First-principles data

1. InCl(100) surface (space group Cmcm), 6.4 Å film: LDA calculated smallest direct gap 1.984 eV
2. WMoSe4 (space group C2/m), 2D sheet, 1 layer: HSEsol calculated smallest direct gap 1.955 eV; vs observed: bulk WMoSe4 (alloy, P63/mmc): smallest direct gap 1.56 eV (optical absorption at room temperature)